First-principles data

We ran rev-vdW-DF2 on TaMoSe2Te2 in P3m1 (+0.8% biaxial strain in the (0001) plane) and found that its (0001) out-of-plane strain is -0.315 %.

We ran r2SCAN on Pb2BiNbO6 in Amm2 ((010)-plane biaxial strain: -1%) and found that its distance from Nb to its farthest first-shell neighbor is 1.913 Å and its (010) out-of-plane strain is 0.923 %.

When Hf3VO8 in Pmmm is calculated with PBEsol, the E_form is -3.21 eV per atom.

We ran PBE on Mg2TiSiO6 in R3 (at 3 GPa) and found that its static k value is 14.1.

When PbZnTe2 in P-6m2 is calculated with PBE+D3(BJ)+U, the theoretical energy gap is 0.33 eV.

When Ge2Bi2Te5 in Cm is calculated with r2SCAN (remark: doubtful: the gap is so narrow that the bands may be inverted), the hole effective mass mh* harmonically averaged over directions is 0.411 m₀.

When Nb4Zr2C3 in C2/m is calculated with PBE, the mean density of states in a window of roughly ±0.2 eV centred on EF is 0.670 states/eV per atom.

When FePtNi2 in P2/m ((010)-plane biaxial strain: +2.25%) is calculated with PBEsol, the distance from Ni to its farthest first-shell neighbor is 2.736 Å and the (010) out-of-plane strain is -2.950 %.

When In in I-43d is calculated with r2SCAN, the V/N is 26.5 Å³/atom. As measured, In (I4/mmm) has a volume of 26.14 Å³/atom (diffraction).

We ran HSE03 on Ba2SrTi3O9 in Cm (+1% biaxial strain in the (001) plane) and found that its theoretical lowest direct bandgap is 3.643 eV.

When CaCH2O3Cl in C2/m (biaxially strained by -1.5% in the (001) plane, cell otherwise fixed) is calculated with PBEsol (remark: doubtful), the me* is 3.02 m₀.

We ran GFN1-xTB (tight binding) on SiGe in P-3m1 (-4.5% [0001] uniaxial strain) (remark: without LO-TO splitting) and found that its highest-frequency Γ mode without LO–TO splitting is 432 cm^-1. When Si0.5Ge0.5 (diamond-type random alloy, Fd-3m) is measured, the highest zone-centre phonon is 490 cm⁻¹ (film, 300 K, Raman scattering).

When ScBa2BiO6 in P4/mmm (P4/mmm ordered phase, 67% dissimilar pairs) is calculated with r2SCAN, the V/N is 14.9 Å³/atom.

When HfZrCN in P2_1/m (+2.25% shear deformation between [100] and [010]) is calculated with PBE, the mean density of states in a window of roughly ±0.2 eV centred on EF is 0.253 states/eV per atom.

When PbS in P63/mmc is calculated with PBEsol, the bulk modulus K is 58 GPa. Experimentally, PbS (Fm-3m) has a bulk modulus of 52.9 GPa.

We ran LDA on LaRu3Si2 in P6/mmm and found that its theoretical energy gap is 0.00 eV. Measurements on LaRu3Si2 (phase not stated) find a band gap of 0 eV (a metal, no gap).

We ran SevenNet-l3i5 (machine-learned potential) on Hf2Nb2CrC5 in R3m and found that its V/N is 11.3 Å³/atom.

When LiAg2Sb in Fm-3m is calculated with LDA (remark: doubtful: it includes the strain energy of another functional's geometry), the E_form is -0.20 eV per atom.

We ran PBEsol on Al2TaNbSe8 in C2/m and found that its E_form is -0.68 eV per atom.

We ran LDA on In3GaAs4 in P-43m (remark: doubtful) and found that its Vickers hardness (empirical model) is 3.270 GPa, its longitudinal sound speed in the polycrystalline material is 4.049 km/s, its polycrystalline transverse sound velocity is 1.961 km/s and its Debye temperature derived from elastic moduli is 220.6 K.

When Ga2AlAs3 in Imm2 (+2% [010] uniaxial strain) is calculated with GFN1-xTB (tight binding), the V/N is 23.4 Å³/atom.

When TiMoS3Se in P3m1 (-1.5% uniaxial strain along [11-20]) is calculated with PBE, the mean density of states in a window of roughly ±0.2 eV centred on EF is 0.206 states/eV per atom.

When InAlN2 in P-6m2 is calculated with PW91 (remark: doubtful: it includes the strain energy of another functional's geometry), the E_form is -0.43 eV per atom.

We ran r2SCAN on SbAs in R3m and found that its V/N is 26.5 Å³/atom. Experiment gives SbAs (R-3m) a volume of 25.35 Å³/atom (diffraction).